Calculated properties

1. Ag5CuSn2 in Pmm2, no. 25, under biaxial strain of -3% in the (010) plane, other dimensions fixed: vdW-DF-cx (remark: doubtful) strain-induced change in total energy 25.78 meV/atom
2. lacunar spinel Mo4GaSe8, -1.6% equibiaxial strain in (001): DFT (PBEsol) (remark: doubtful: the smearing may have much effect on the result) spin polarisation of the electronic states near the Fermi level -18.10 %, highest spin moment of any atom 0.150 Bohr magnetons
3. SrCaPbTiO6 in I-4, -2.25% biaxial strain in the (001) plane: DFT (r2SCAN) strain-induced change in total energy 11.16 meV/atom, mean in-plane stress (negative in compression) -6.405 GPa
4. zinc-blende gallium phosphide: DFT (PBE) ρ_calc 4.004 g/cm3, average nearest-neighbour interatomic distance 2.385 angstrom, unit cell dimension a 5.507 angstrom, average distance from the Ga site to its 4 nearest neighbors 2.385 angstrom; vs measured: density = 4.13 g/cm³ (zincblende, 300 K), a = 5.449 Å (300 K)
5. Rb2VPAs in Immm, no. 71: DFT (PBE) electronic DOS g(E_F) 0.417 states/eV per atom, spin polarisation of the electronic states near the Fermi level 24.35 %, highest spin moment of any atom 1.696 Bohr magnetons
6. Cd4Hg2SeS5 in P3m1, no. 156, +3% equibiaxial strain in (11-20): Stillinger-Weber (force field) cell volume per atom 26 Å^3/atom
7. molybdenum disulphide (MoS2), ultrathin sheet, isotropic in-plane strain of -1%: PET-OMat-S (machine-learned potential) strain-induced change in total energy 2.139 meV/atom, mean in-plane 2D stress (positive = tensile) -1.136 N/m
8. SnZnO2 in P4/nmm, no. 129: DFT (PBEsol) hole effective mass (harmonic mean over directions) 0.652 mₑ
9. CaPbZrHfO6 in I-4, no. 82, constrained to the SrPbZrHfO6 lattice: DFT (r2SCAN) hole effective mass (harmonic mean over directions) 1.374 mₑ
10. GeSi2O6 in C222, no. 21, -1.5% equibiaxial strain in (001): DFT (PBEsol) strain-induced change in total energy 2.594 meV/atom, mean in-plane stress (negative in compression) -1.715 GPa
11. Ge2SbGaTe5 in P3m1, no. 156, +1% equibiaxial strain in (0001): vdW-DF-C09 strain-induced change in total energy 1.405 meV/atom, mean in-plane stress (negative in compression) 0.681 GPa
12. KMoS2 in P-1, no. 2: HSE03 calculated band-gap energy 1.3 eV
13. CdZn3O4 in P4/mmm, no. 123: DFT (PBE) (remark: doubtful: it includes the strain energy of another functional's geometry) enthalpy of formation -1.1 eV per atom
14. VNb3S4Se4 in P-3m1, no. 164, +1% equibiaxial strain in (0001): PBE+D3(BJ) mean density of states in a window of roughly ±0.4 eV centred on E_F 0.567 states/eV per atom, spin polarisation of the electronic states near the Fermi level 5.01 %, strain-induced change in total energy 1.762 meV/atom, mean in-plane stress (negative in compression) 1.562 GPa
15. Ti2SnCN2 in P3m1, no. 156: DFT (PBEsol) cell volume per atom 11 Å^3/atom
16. Pd2TeSe3 in P21, -1.5% biaxial strain in the (010) plane: DFT (PBEsol) cell volume per atom 20 Å^3/atom
17. GaSbSe3, ultrathin sheet: HSEsol (remark: doubtful) conduction band minimum below the vacuum level 5.0 eV
18. Pb4Sn2P2O13 in Imm2, no. 44, constrained to the Pb4Sn2Sb2O13 lattice: hybrid DFT (HSE06) calculated band-gap energy 1.7 eV
19. body-centered cubic tantalum, +0.8% strain applied along the [110] axis: BLYP cell volume per atom 19 Å^3/atom; vs measured: unstrained Ta (Im-3m): volume = 18.06 Å³/atom (diffraction)
20. MgCd2SSe2 in P-3m1, no. 164: DFT (r2SCAN) cell volume per atom 21 Å^3/atom
21. Rb2AgInBr6 in Fm-3m, no. 225: DFT (PBE) (remark: doubtful: so small a gap may close between the k-points) calculated band-gap energy 0.0 eV
22. ZrSnTe in P4/nmm, no. 129, constrained to the ZrGeTe lattice: MACE-MPA-0 (machine-learned potential) (remark: without LO-TO splitting) highest Γ-point phonon frequency 242 cm⁻¹
23. LaIrGe3 in I4mm, no. 107: MACE-MPA-0 (machine-learned potential) (remark: without LO-TO splitting) highest Γ-point phonon frequency 245 cm⁻¹
24. Re2AgZn in P4/mmm: DFT (r2SCAN) cell volume per atom 15 Å^3/atom
25. In2SeS in R3m, +1.5% uniaxial strain along [0001]: PBE+D3(BJ) cell volume per atom 28 Å^3/atom
26. Hf2ZrTiO8 in Cm, no. 8, pressure: 4 GPa: DFT (r2SCAN) unit cell dimension a 10.93 angstrom, lattice parameter b 3.931 angstrom, unit-cell edge length c 7.835 angstrom, ρ_calc 6.585 g/cm3, average nearest-neighbour interatomic distance 1.994 angstrom, minimum first-shell distance around O 1.925 angstrom
27. KBe3NiF9 in P-6c2, no. 188: PBE+U cell volume per atom 13 Å^3/atom
28. ZrSe2 in P-3m1: hybrid DFT (HSE06) (remark: doubtful: the step to a band edge, which was taken from another method's bands, may not hold here) calculated direct gap E_g,dir 1.684 eV; vs measured: smallest direct gap = 1.61 eV
29. Zr3Mo3Si2 in R32, no. 155, +1% equibiaxial strain in (0001): DFT (PBEsol) unit cell dimension a 7.317 angstrom, unit-cell edge length c 8.691 angstrom, ρ_calc 7.636 g/cm3, average nearest-neighbour interatomic distance 2.611 angstrom, minimum first-shell distance around Mo 2.561 angstrom, distance from molybdenum to the furthest atom in its first coordination sphere 3.185 angstrom
30. BaSrZr2O6 in Fm-3m, no. 225: MACE-MPA-0+D3(BJ) (machine-learned potential) enthalpy of formation -3.4 eV per atom
31. AuInTe2 in P3m1: revPBE mean density of states in a window of roughly ±0.2 eV centred on E_F 0.234 states/eV per atom
32. WMoO4 in P-6m2, no. 187: rev-vdW-DF2 hole effective mass (harmonic mean over directions) 0.485 mₑ, Hill shear modulus 58.01 GPa, Young's modulus (Voigt–Reuss–Hill average) 147.0 GPa, elastic stiffness constant C11 500.7 GPa, elastic stiffness constant C12 173.1 GPa